First-principles data

Compound & Space group & Case & Functional & Remark & Result & measured \\
\hline
LaTaO4 & P-4m2 & under 4 GPa pressure & PET-OMAD-S (machine-learned potential) & - & volume 12.2 A^3/atom & LaTaO4 (Cmc21) at ambient pressure: volume 13.61 Å³/atom (diffraction) \\
Ta2GeSi3 & Amm2 & - & PW91 & - & E_form -0.29 eV atom⁻¹ & - \\
TiW3Co8 & P-4m2 & - & PBE & doubtful: the run may have ended in a false, metastable or unconverged electronic or spin state & DOS near EF (about ±0.4 eV) 1.553 states/eV per atom; maximum local spin moment 0.000 μ_B & - \\
columbite-type SnO2 & - & - & SCAN & doubtful & mh* (harmonic average over directions) 2.258 mₑ & - \\
B4AlSbAs4 & Cm & - & PBE & doubtful & CBM effective mass 0.52 mₑ & - \\
Ba2TiNbO6 & Fm-3m & under 8 GPa pressure & PBEsol & - & a-axis length 7.950 Å; mass density 6.760 g cm⁻³; mean nearest-neighbour distance 2.147 Å; mean bond length between the Nb site and its 6 nearest neighbours 1.996 Å & - \\
Ba2BiTaO6 & P4/mmm & under 5 GPa pressure & PBE & - & volume 15.8 A^3/atom & - \\
Sn3N4 & P31c & - & MACE-MPA-0 (machine-learned potential) & - & incompressibility 112 GPa & Sn3N4 (γ, spinel, Fd-3m): bulk modulus 149 GPa (equation of state) \\
CrTe2 & - & two-dimensional crystal, uniaxially strained by -1.6% along a shortest lattice vector & PBE & - & computed electronic band gap 0.00 eV & - \\
ordered CdSe0.2Te0.8 & I-4 & - & LDA & - & mh* (harmonic average over directions) 0.117 mₑ & - \\
TaNbS2Te2 & P-6m2 & (0001) in-plane biaxial strain of +3% & PBE+D3(BJ) & - & DOS near EF (about ±0.2 eV) 0.859 states/eV per atom; energy relative to the unstrained structure 19.57 meV atom⁻¹; mean biaxial stress (tension positive) 4.902 GPa & - \\
Sr2TiMnS6 & Fm-3m & - & LDA & - & volume 19.3 A^3/atom & - \\